With HSE06, we obtain for Sc$_{2}$Se$_{3}$ [Immm, #71] a computed smallest direct gap of 1.324 eV. In experiments on Sc2Se3 (Fddd), the band gap is 2.13 eV. With CAM-B3LYP, we obtain for ZnInPTe [R3m, #160] a computed smallest direct gap of 3.789 eV. Calculations on C$_{6}$Cl$_{2}$N$_{2}$S$_{4}$ [P2$_{1}$/c, #14] (at 4 GPa) with r²SCAN+D3(BJ)-ATM yield a computed smallest direct gap of 0.805 eV. Calculations on montroydite (HgO) [Pnma, #62] with HSE06+D3 yield a computed smallest direct gap of 3.028 eV and a harmonic average of the effective mass of holes over crystal directions of 1.237 m_0. With BEEF-vdW, we obtain for ordered CdSe$_{0.8}$Te$_{0.2}$ [R3m, #160] (remark: doubtful: the gap is so narrow that the bands may be crossed or inverted) a computed smallest direct gap of 0.082 eV. Experiment gives CdSe0.8Te0.2 (alloy, P63mc) a band gap of 1.56 eV (film, optical absorption). With HSEsol, we obtain for ordered Si$_{1.5}$Ge$_{0.5}$C [Cmc2$_{1}$, #36] (+1% uniaxial strain along [100]) a computed smallest direct gap of 2.121 eV. With HSE06, we obtain for LaTaN$_{2}$O [Fmmm, #69] (-0.75% biaxial strain in the (001) plane) a computed smallest direct gap of 1.676 eV, an energy relative to the unstrained structure of 2.197 meV/atom and an average in-plane stress (tensile positive) of -3.424 GPa. Experiment gives unstrained LaTaN2O (alloy, Imma) a band gap of 2.0 eV (optical measurement). With HSEsol, we obtain for OF$_{2}$ [Pnma, #62] (at 6 GPa) a computed smallest direct gap of 4.946 eV.